Hg$_3$MnTe$_4$ [P-43m]
functional: r2SCAN meta-GGA
formation energy from the elements: -0.29 eV atom⁻¹

P [P6/mmm]
functional: GGA-PBE
V/N: 14.8 Å^3/atom
expt.: P (Cmce): volume 19.03 Å³/atom (293 K, diffraction)

CoFe2S4 [Pban]
functional: r2SCAN meta-GGA
mass density: 3.37 g/cm^3
energy relative to competing phases: 73 meV atom⁻¹
cohesive energy of the solid: 4.17 eV atom⁻¹

FrBHBr$_3$ [Pnma]
functional: HSE06+D3
theoretical minimum vertical gap between the valence and conduction bands: 5.95 eV
theoretical band gap with SOC: 5.84 eV
mass density: 4.60 g/cm^3
energy relative to competing phases: -21 meV atom⁻¹